Computed values

Q: What does DFT (r2SCAN) give for tetragonal CoPt<sub>2</sub>Ni<sub>3</sub>Si<sub>6</sub> (#99) (-1% uniaxial strain along [110])?
A: The DOS within ~0.4 eV of E<sub>F</sub> is 0.250 states/eV per atom, the E(ε) − E(0) is 1.170 meV atom⁻¹ and the uniaxial tensile stress (negative in compression) is -2.939 GPa.

Q: What does r2SCAN+SOC give for trigonal RhSn<sub>4</sub> (#152)?
A: The DOS within ~0.4 eV of E<sub>F</sub> is 0.287 states/eV per atom.

Q: What does DFT-PBEsol give for monoclinic CoPtAl<sub>2</sub> (#4)?
A: The DOS within ~0.4 eV of E<sub>F</sub> is 0.630 states/eV per atom, the DOS spin polarization near E<sub>F</sub> is -24.96 % and the largest atomic spin magnetic moment is 0.590 μ_B.

Q: What does r2SCAN+rVV10 give for hexagonal YNi<sub>4</sub>B (#191) (at 2.5 GPa)?
A: The DOS within ~0.4 eV of E<sub>F</sub> is 0.550 states/eV per atom.

Task: estimate the hybrid DFT (HSE06) result for monoclinic In<sub>4</sub>Sn<sub>4</sub>BiSb<sub>3</sub> (#8).
Answer: DOS within ~0.4 eV of E<sub>F</sub> 0.344 states/eV per atom

Q: What does DFT-PBEsol give for tetragonal In<sub>2</sub>Pt (#140) (on the lattice of In2Cu)?
A: The DOS within ~0.4 eV of E<sub>F</sub> is 0.358 states/eV per atom.

Task: estimate the hybrid DFT (HSE06) result for monoclinic CuPd<sub>3</sub>Au<sub>2</sub>Sn<sub>8</sub> (#6).
Answer: DOS within ~0.4 eV of E<sub>F</sub> 0.305 states/eV per atom

Task: estimate the TM result for C4H12AgN2O6 (C2/c).
Answer: DOS within ~0.4 eV of E<sub>F</sub> 0.109 states/eV per atom

Task: estimate the hybrid DFT (HSE06) result for Ta2Sn2S7Se (P3m1).
Answer: DOS within ~0.4 eV of E<sub>F</sub> 0.239 states/eV per atom

Task: estimate the DFT-PBEsol result for monoclinic Nb<sub>2</sub>MnSe<sub>4</sub> (#12) (spins alternating (001) planes).
Answer: DOS within ~0.4 eV of E<sub>F</sub> 0.477 states/eV per atom, largest atomic spin magnetic moment 3.677 μ_B and E − E<sub>FM</sub> (FM-initialized reference) -22.99 meV per Mn atom

In experiments on Ni0.5Pt0.5 (alloy, Fm-3m) at ambient pressure, the ordered moment is 0.28 μB (for Ni, magnetic diffuse neutron scattering).
Task: estimate the DFT (r2SCAN) result for orthorhombic NiPt (#51) (at 9 GPa).
Answer: DOS within ~0.4 eV of E<sub>F</sub> 1.018 states/eV per atom, DOS spin polarization near E<sub>F</sub> -59.36 % and largest atomic spin magnetic moment 0.940 μ_B

Q: What does DFT-PBEsol give for Zr5S8 (R-3m)?
A: The DOS within ~0.4 eV of E<sub>F</sub> is 0.364 states/eV per atom.